crystal	symmetry	system	experimental value	theory	volume per atom [A^3/atom]
tetragonal Ba4SbTe2F	I4/mmm	-	-	PBEsol	39.2
C10H8ClNO2S	P-1	-	-	rVV10	11.3
monoclinic RbNa3Ga4H4	Pm	-	-	SevenNet-0 (machine-learned potential)	20.8
corundum-type Mg4Ta2O9	P-3c1	ε_biax = +0.75% in the (0001) plane	unstrained Mg4Ta2O9 (P-3c1): volume 10.82 Å³/atom (diffraction)	HSE06	10.9